First-principles data

formula	symmetry	system	measured	functional	remark	result
SrMg	Pm-3m	(110) surface, 11.8 Å film	-	PBE	-	average DOS within approximately ±0.2 eV of the Fermi level 1.031 states/eV per atom
alpha-germanium selenide	Pnma	-	band gap = 1.13 eV (single crystal, room-temperature absorption)	rev-vdW-DF2	-	calculated energy band gap 0.61 eV
orthorhombic Zn5S2Se2Te	Imm2	(010) facet, thickness t = 6.0 Å	-	MACE-MPA-0 (machine-learned potential)	doubtful: the cells may differ in a second way, such as a distortion that only some of them made, so their differences needn't come from the stated change	surface energy γ 0.32 J/m2
monoclinic WNb3Ta2C6	C2/m	-	-	PET-OMAD-S (machine-learned potential)	-	ΔH_f -0.52 eV/atom
monoclinic TaWTiC3	Pm	V_Ti^{×} (site 1 of 2), 24-atom supercell	-	PBE	-	avg. 1NN radial relaxation around the defect (+ outward, − inward) 0.020 Å; max. displacement of host atoms 0.138 Å
tetragonal Rb2ClBr	P4/mmm	(110) facet, thickness t = 5.8 Å	-	r2SCAN	-	IP 5.71 eV
tetragonal Al2CuNi	P4/mmm	-	-	LDA	-	V/N 11.8 Å3/atom
CuPt-type Ga2AsSb	-	(11-20) facet, thickness t = 6.4 Å	-	PBE	-	E_vac − E_CBM 4.61 eV
monoclinic SnHfSi2O8	Cm	-	-	PBE	-	V/N 11.4 Å3/atom
orthorhombic AlGaInAs3	Imm2	-	-	PBE	-	calculated largest energy gap near the Fermi level 0.298 eV; calculated energy gap between occupied and unoccupied states 0.298 eV
monoclinic PtSnSSe3	C2/m	two-dimensional (2D) nanosheet, thickness of 2 layers	-	rev-vdW-DF2	-	IP 5.66 eV
CsCl-type LiHg	Pm-3m	(110) surface, 11.5 Å film	-	LDA	-	average DOS within approximately ±0.2 eV of the Fermi level 0.373 states/eV per atom
4H-Ag	P63/mmc	-	volume = 18.04 Å³/atom (diffraction)	SCC-DFTB (tight binding)	-	V/N 19.3 Å3/atom
trigonal Zn6S5Se	P3m1	Se_i^{×}, 36-atom supercell	-	HSE06@PBE	-	calculated largest energy gap near the Fermi level 1.895 eV; calculated energy gap between occupied and unoccupied states 1.895 eV
molybdenum	-	(001) slab, approx. thickness 11 Å, W instead of the outermost Mo	-	r2SCAN	-	workfunction 4.12 eV
argutite (germania)	-	H_i^{×}, 24-atom supercell	-	r2SCAN	-	max. displacement of host atoms 0.233 Å
FeCoO4	P2/m	sheet, 1 layer	-	PBE+D3(BJ)	-	cleaving energy 0.28 J/m2
HfZr3Se2S6	C2	-	-	HSE06	-	calculated energy band gap 0.90 eV
rhombohedral Al2Ga3PAs4	R3m	(11-20) facet, thickness t = 8.1 Å	-	PBE+D3(BJ)	doubtful: it includes the strain energy of another functional's geometry	surface energy γ 0.90 J/m2
trigonal W4S7Te	P3m1	Bi_W (site 2 of 4), with 25% bismuth	-	PBE+D3(BJ)	-	a 3.291 Å; unit-cell edge length c 25.08 Å; avg. dopant–NN distance (6 neighbors) 2.701 Å; lattice volume change on a per-atom basis 8.183 %
B1 lead selenide	-	Pb_i^{×}, 32-atom supercell	-	r2SCAN	-	max. displacement of host atoms 0.481 Å
monoclinic VTa3O10	Pm	N_O (site 10 of 10), with 10% nitrogen	-	HSE03	-	calculated energy gap between occupied and unoccupied states 0.000 eV; total magnetic moment per cell 1 μB; largest single-site spin moment (m_max) 0.649 μB
tetragonal Al3PAs2	I-4m2	(100) facet, thickness t = 9.9 Å	-	r2SCAN	doubtful: it includes the strain energy of another functional's geometry	surface energy γ 0.93 J/m2
orthorhombic Ti3Hf	Imm2	(100) facet, thickness t = 9.0 Å	-	PET-OMat-S (machine-learned potential)	-	surface energy γ 1.76 J/m2
rhombohedral TiBi2MgO6	R3	V_Bi^{×} (site 2 of 2), 30-atom supercell	-	revPBE	-	total magnetic moment per cell 0.996 μB; largest single-site spin moment (m_max) 0.219 μB
Li2LuCl5	I4/m	(100) surface, 4.0 Å film	-	HSE06@PBE	-	IP 7.72 eV
In2TeSe	R3m	sheet, 3 layers	-	rev-vdW-DF2	doubtful	IP 5.13 eV
monoclinic Mo2W2S7Se	Pm	S_Mo^{×} (next to 6 S), 24-site supercell, all Δμ = 0 relative to the elemental phases	-	r²SCAN+rVV10	doubtful: it includes the strain energy of another functional's geometry	ΔE_f 6.38 eV
2H-SiGe	-	(10-10) facet, H-passivated thin film, t = 16.9 Å	-	PBEsol	-	E_vac − E_CBM 3.72 eV
rutile hafnia	P4_2/mnm	(100) facet, thickness t = 4.8 Å	-	PBE	doubtful: it includes the strain energy of another functional's geometry	surface energy γ 1.19 J/m2
trigonal Ti2ZrN3	P-3m1	-	-	r2SCAN	-	average DOS within approximately ±0.2 eV of the Fermi level 0.362 states/eV per atom
orthorhombic Re4Y2SiGeC2	Amm2	-	-	r2SCAN	-	calculated energy band gap 0.00 eV